Calculated properties

HSE06 run on CrRuO4 in Cmmm finished: largest magnitude of the magnetisation integrated over one Cr-centred atomic sphere = 2.20 μ_B, largest magnitude of the magnetisation integrated over one Ru-centred atomic sphere = 1.44 μ_B, largest magnitude of the magnetisation integrated over one O-centred atomic sphere = 0.20 μ_B
r²SCAN run on monoclinic Mg₂AgGa₂ in #12 finished: optical dielectric constant (real part, 633 nm) = -4.8, Im(ε) at 633 nm = 26
r²SCAN run on tetragonal Ba₂Au₃Zn₄Al in #115 finished: ⟨V_Bader⟩(Ba) = 25.9 Å³, ⟨V_Bader⟩(Au) = 28.1 Å³, ⟨V_Bader⟩(Zn) = 17.8 Å³, ⟨V_Bader⟩(Al) = 17.9 Å³
r²SCAN run on trigonal Ba₂PdCrO₆ in #164 finished: zz component of the Ba electric-field-gradient tensor in its principal axis system = 11.3 ×10²¹ V/m², asymmetry parameter of the electric field gradient at Ba = 0.00, magnitude of the Ba quadrupole coupling constant = 64.2 MHz, highest nuclear quadrupole resonance frequency of barium = 32.1 MHz, zz component of the Cr electric-field-gradient tensor in its principal axis system = 8.98 ×10²¹ V/m², asymmetry parameter of the electric field gradient at Cr = 0.00
r²SCAN run on orthorhombic Sc₂ZrFe in #63 finished: stiffness matrix element C44 = 27.5 GPa, stiffness matrix element C55 = 33.9 GPa, stiffness matrix element C66 = 48.7 GPa
r²SCAN run on tetragonal VMn₂CoIr₂Ga₂ in #115 finished: modulus of rigidity = 85.6 GPa, Young's modulus E = 222 GPa, negative ratio of transverse to axial strain = 0.30, crystal density = 11.5 g/cc, bulk modulus under hydrostatic loading = 183 GPa, Ranganathan–Ostoja-Starzewski anisotropy index = 1.5
r²SCAN+rVV10 run on PuO2(NO3) in Imm2 finished: E_f = -1.68 eV/atom
r²SCAN run on tetragonal La₂Ir₄InSn₃ in #115 finished: d_NN(Ir–Sn) = 2.59 Å, d_NN(Ir–In) = 2.69 Å, d_NN(La–Ir) = 3.39 Å
r²SCAN+U run on monoclinic Na₄Ni₅(PO₄)₂(P₂O₇)₂ in #14 finished: μ_0M = 0.055 T
r²SCAN+rVV10 shifted to the HSE06 gap run on monoclinic CrPaTe₄ in #12 finished: index of refraction at 12° to the a-axis for a wavelength of 589 nm = 3.52, principal refractive index at 589 nm (axis inclined 15° to c) = 4.03, refractive index n_b at 589 nm = 4.42
r²SCAN run on tetragonal BaPt₄Si₄ in #87 finished: stiffness matrix element C16 = 13.0 GPa
r²SCAN run on monoclinic NaGaH₃BP₂O₁₀ in #15 finished: stiffness matrix element C11 = 127 GPa, stiffness matrix element C12 = 23.2 GPa, stiffness matrix element C13 = 24.8 GPa, stiffness matrix element C22 = 130 GPa, stiffness matrix element C23 = 73.7 GPa, stiffness matrix element C33 = 157 GPa
r²SCAN+U run on Na3WF7 in Cm finished: DOS effective mass m_d* of the conduction band = 4.6 mₑ, effective density of states in the conduction band at 300 K = 2.5e+20 cm^-3, energy separation to the next conduction band of the same spin = 0.14 eV, energy separation to the opposite-spin conduction band minimum = 0.24 eV, m_h* = 38 mₑ, hole DOS effective mass = 23 mₑ
r²SCAN run on tetragonal HfGa in #141 finished: first-neighbor distance r(Ga–Ga) = 2.50 Å, d_NN(Hf–Ga) = 2.77 Å
r²SCAN+rVV10 run on monoclinic Sr₂CaYTe₄ in #10 finished: stiffness matrix element C11 = 79.2 GPa, stiffness matrix element C12 = 22.5 GPa, stiffness matrix element C13 = 32.3 GPa, stiffness matrix element C22 = 79.3 GPa, stiffness matrix element C23 = 33.4 GPa, stiffness matrix element C33 = 70.4 GPa
r²SCAN run on La3ScS6 in Pnnm finished: bandgap (r2SCAN, SOC not included) = 0.89 eV
r²SCAN+rVV10 run on triclinic C₁₉H₁₃ClF₂N₂O₂ in #2 finished: 2p-projected electron count per N site in the occupied bands = 3.6, N 2p-band center vs. VBM (occupied states) = -5.43 eV, 3p-projected electron count per Cl site in the occupied bands = 5.0, Cl 3p-band center vs. VBM (occupied states) = -3.78 eV, 2p-projected electron count per F site in the occupied bands = 5.3, F 2p-band center vs. VBM (occupied states) = -6.46 eV
r²SCAN run on cubic MoZn₇ in #225 (remark: metallic, and in good metals electrons carry most of the heat) finished: electronic thermal conductivity κ_e at 300 K estimated using the Wiedemann-Franz law = 43 W/m-K, bulk modulus divided by modulus of rigidity = 2.29, P-wave velocity V_P = 4.82 km s⁻¹, shear-wave speed c_s = 2.53 km s⁻¹, Debye-averaged speed of sound = 2.83 km s⁻¹, Debye temperature (Θ_D) = 348 K, minimum lattice thermal conductivity κ_min = 0.93 W/m-K
r²SCAN run on cubic scandium dodecaboride (remark: metallic, and in good metals electrons carry most of the heat) finished: bulk modulus divided by modulus of rigidity = 1.11, P-wave velocity V_P = 13.1 km s⁻¹, shear-wave speed c_s = 8.39 km s⁻¹, Debye-averaged speed of sound = 9.22 km s⁻¹, Debye temperature (Θ_D) = 1385 K, minimum lattice thermal conductivity κ_min = 4.2 W/m-K
r²SCAN+rVV10 run on orthorhombic RbK₂AlP₂ in #72 finished: P 3p-band center vs. VBM (occupied states) = -1.49 eV
r²SCAN run on orthorhombic ScNiGa₃ in #62 finished: volume per atom = 15.8 Å³ per atom
r²SCAN+U run on Rb2CaPu3O12 in P-1 finished: ⟨V_Bader⟩(Rb) = 28.1 Å³, ⟨V_Bader⟩(Ca) = 12.1 Å³, ⟨V_Bader⟩(Pu) = 13.6 Å³, ⟨V_Bader⟩(O) = 16.0 Å³
r²SCAN run on tetragonal BiThNSe₂ in #129 finished: bandgap (r2SCAN, SOC not included) = 0.45 eV
r²SCAN+rVV10 run on monoclinic C₁₂H₁₄I₂N₂Zn in #15 finished: E_f = -0.15 eV/atom
r²SCAN run on Zr3Ni2RhAl3 in P-62m (remark: metallic, and in good metals electrons carry most of the heat) finished: bulk modulus divided by modulus of rigidity = 2.55, P-wave velocity V_P = 5.95 km s⁻¹, shear-wave speed c_s = 3.02 km s⁻¹, Debye-averaged speed of sound = 3.39 km s⁻¹, Debye temperature (Θ_D) = 397 K, minimum lattice thermal conductivity κ_min = 1.0 W/m-K
r²SCAN+U run on tetragonal Ba₂YFe₃O₈ in #123 finished: modulus of rigidity = 74.9 GPa, Young's modulus E = 192 GPa, negative ratio of transverse to axial strain = 0.28, crystal density = 6.00 g/cc, bulk modulus under hydrostatic loading = 139 GPa, Ranganathan–Ostoja-Starzewski anisotropy index = 0.71
r²SCAN+rVV10 run on RbNa2LaBr6 in R3 finished: ΔE(VB1–VB2) = 0.00 eV
r²SCAN+U run on cubic Ba₂CoMoO₆ in #225 finished: volume per atom = 13.3 Å³ per atom [measured: volume 13.22 Å³/atom (diffraction)]
r²SCAN+rVV10 run on CsRb3Se2 in Pmc21 finished: effective electron mass in the c direction = 0.29 mₑ, effective electron mass in the b direction = 0.29 mₑ, electron effective mass along [100] = 0.30 mₑ
r²SCAN+rVV10 run on triclinic RhPS₄ in #2 finished: B_0 = 22 GPa
r²SCAN+rVV10 run on orthorhombic perfluoroammonium tetrafluoroborate in #57 finished: E above hull = 0.0 meV per atom, cohesion energy = 3.42 eV/atom, crystal density = 2.53 g/cc
r²SCAN run on Hf6ZnBi2 in P-62m finished: 5d-projected electron count per Hf site in the occupied bands = 3.2, occupied Hf 5d band center relative to the Fermi level = -1.76 eV, 3d-projected electron count per Zn site in the occupied bands = 9.9, occupied Zn 3d band center relative to the Fermi level = -7.40 eV, 6s-projected electron count per Bi site in the occupied bands = 1.5, occupied Bi 6s band center relative to the Fermi level = -12.10 eV